First-principles data

Fe2CS (space group Pmc21) by SCAN → average DOS within approximately ±0.2 eV of the Fermi level 0.291 states/eV per atom, near-EF spin polarization -1.09 %, largest atomic spin magnetic moment 0.533 μB
Ru3CoAl6 (space group #156), +1% [1-100] uniaxial strain by PW91 → average DOS within approximately ±0.2 eV of the Fermi level 0.508 states/eV per atom
CrTaO2S2 (space group Cmmm) by LAK → average DOS within approximately ±0.2 eV of the Fermi level 0.204 states/eV per atom, near-EF spin polarization 40.37 %, largest atomic spin magnetic moment 2.793 μB
Ni3Sn2Bi2 (space group Cm), +1% uniaxial strain along [100] by PBEsol → average DOS within approximately ±0.2 eV of the Fermi level 0.446 states/eV per atom, E_strain 0.702 meV per atom, applied uniaxial stress (σ > 0 for tension) 1.193 GPa
TiSSe (space group #160), lattice parameters set to MoSSe values by LDA (VWN) → average DOS within approximately ±0.2 eV of the Fermi level 0.454 states/eV per atom, average band velocity magnitude at EF 2.176 10⁵ m/s
Th2Cu (space group #140) by LDA → average DOS within approximately ±0.2 eV of the Fermi level 1.168 states/eV per atom
Sr4In2PN (space group #38), +2% [100] uniaxial strain by r2SCAN (remark: doubtful: the average over energy may be far from the value at the Fermi level itself, and can even change the other way) → average DOS within approximately ±0.2 eV of the Fermi level 0.468 states/eV per atom
PtPd2NiSi4 (space group Pm), -1% biaxial strain in the (010) plane by PBEsol → average DOS within approximately ±0.2 eV of the Fermi level 0.256 states/eV per atom, E_strain 1.675 meV per atom, average in-plane normal stress (+ tensile, − compressive) -1.901 GPa
CaZn2Pb2 (space group #129) by AM05 → average DOS within approximately ±0.2 eV of the Fermi level 0.288 states/eV per atom
W2SiGe3 (space group #38) by r2SCAN → average DOS within approximately ±0.2 eV of the Fermi level 0.183 states/eV per atom
ZrSSe (space group #187) by GFN1-xTB (tight binding) (remark: doubtful: it relaxed to a cell whose proportions differ from the given one's by over 8%) → average DOS within approximately ±0.2 eV of the Fermi level 0.276 states/eV per atom
Laves phase KBi2 by r2SCAN (remark: doubtful: the k-mesh, or the interpolation on it, may be too coarse) → average DOS within approximately ±0.2 eV of the Fermi level 0.604 states/eV per atom
Ge2Au2Te5 (space group P-3m1), on the lattice of Ge2Ga2Te5 by LDA (remark: doubtful) → average DOS within approximately ±0.2 eV of the Fermi level 0.540 states/eV per atom
Zn3Se2Te (space group #164) by PBE → average DOS within approximately ±0.2 eV of the Fermi level 0.264 states/eV per atom
HfZrTi2N4 (space group Cm), +1.5% uniaxial strain along [010] by r2SCAN → average DOS within approximately ±0.2 eV of the Fermi level 0.392 states/eV per atom
SnSiGe2 (space group #160) by PBEsol → average DOS within approximately ±0.2 eV of the Fermi level 0.065 states/eV per atom
Mn2NiZn (space group #123), -1% [100] uniaxial strain by PBE → average DOS within approximately ±0.2 eV of the Fermi level 0.713 states/eV per atom, average band velocity magnitude at EF 3.315 10⁵ m/s, near-EF spin polarization -45.20 %, largest atomic spin magnetic moment 3.389 μB, E_strain 0.107 meV per atom, applied uniaxial stress (σ > 0 for tension) -0.286 GPa
bcc Fe (space group Im-3m) by PBE → average DOS within approximately ±0.2 eV of the Fermi level 0.966 states/eV per atom, average band velocity magnitude at EF 3.966 10⁵ m/s, near-EF spin polarization 45.80 %, Voigt–Reuss–Hill shear modulus 82.78 GPa, Young's modulus (Voigt–Reuss–Hill average) 217.1 GPa, elastic stiffness coefficient c11 277.9 GPa; vs observed: shear modulus = 82 GPa (α bcc), Young's modulus = 211.4 GPa (293 K, soft), C11 = 233 GPa (bcc, single crystal, 298 K)
GaBSiO (space group #156), P = 10 GPa by PBEsol → average DOS within approximately ±0.2 eV of the Fermi level 0.209 states/eV per atom
YCoGa5 (space group P4/mmm) by r2SCAN → average DOS within approximately ±0.2 eV of the Fermi level 0.263 states/eV per atom
GaVS2Se2 (space group #115), -4.5% biaxial strain in (001), no Poisson relaxation by PBE+D3(BJ) → average DOS within approximately ±0.2 eV of the Fermi level 0.464 states/eV per atom, near-EF spin polarization 62.11 %, largest atomic spin magnetic moment 1.008 μB, average in-plane normal stress (+ tensile, − compressive) -4.123 GPa
MoReS3Se (space group P3m1) by r2SCAN+rVV10 → average DOS within approximately ±0.2 eV of the Fermi level 0.366 states/eV per atom, near-EF spin polarization 61.63 %, largest atomic spin magnetic moment 0.754 μB
HfNbAlC (space group P-3m1), -1.5% uniaxial strain along [0001] by r2SCAN → average DOS within approximately ±0.2 eV of the Fermi level 0.317 states/eV per atom, E_strain 2.773 meV per atom, applied uniaxial stress (σ > 0 for tension) -3.797 GPa
AlSi2O6 (space group C222), -2% biaxial strain in the (001) plane by PBEsol → average DOS within approximately ±0.2 eV of the Fermi level 0.683 states/eV per atom, E_strain 3.368 meV per atom, average in-plane normal stress (+ tensile, − compressive) -1.563 GPa
Si4GeC3 (space group #215), +0.5% [111] uniaxial strain by optB86b-vdW (remark: doubtful) → average DOS within approximately ±0.2 eV of the Fermi level 0.112 states/eV per atom
TaSe2 (space group #194) by PBE+D3(BJ) → average DOS within approximately ±0.2 eV of the Fermi level 0.816 states/eV per atom, direction-averaged Drude plasma frequency 2.828 eV, ab-plane unscreened plasma frequency 3.344 eV, Drude plasma energy ħω_p along the c axis 1.279 eV, directionally averaged resistivity–mean free path product 17.37 10⁻¹⁶ Ω m², bulk resistivity × MFP, basal plane 12.39 10⁻¹⁶ Ω m²; vs observed: plasma energy = 0.746 eV (along c, from the spectral weight below 2,000 cm⁻¹, by infrared reflectivity, on a single crystal)
Hf2TiNbN4 (space group #65), (001) biaxial strain, ε = +0.5% by PBE → average DOS within approximately ±0.2 eV of the Fermi level 0.405 states/eV per atom
Na2BaNBr (space group #123) by SCAN → average DOS within approximately ±0.2 eV of the Fermi level 0.276 states/eV per atom
GaAlBi2 (space group P3m1), -1.5% uniaxial strain along [0001] by PBEsol → average DOS within approximately ±0.2 eV of the Fermi level 0.044 states/eV per atom, E_strain 1.787 meV per atom, applied uniaxial stress (σ > 0 for tension) -1.179 GPa
FeNi (space group #221) by PW91 → average DOS within approximately ±0.2 eV of the Fermi level 1.529 states/eV per atom, average band velocity magnitude at EF 2.732 10⁵ m/s, near-EF spin polarization -77.66 %, largest atomic spin magnetic moment 2.745 μB; vs observed: FeNi (alloy, Fm-3m): ordered moment = 2.6 μB (for Fe, neutron diffuse scattering)
AlZrCN (space group #123), +1.5% biaxial strain in (001), no Poisson relaxation by LDA → average DOS within approximately ±0.2 eV of the Fermi level 0.253 states/eV per atom
HfZr3CN3 (space group R3m), +2.4% biaxial strain in the (0001) plane by PBE → average DOS within approximately ±0.2 eV of the Fermi level 0.322 states/eV per atom, E_strain 19.96 meV per atom, average in-plane normal stress (+ tensile, − compressive) 10.66 GPa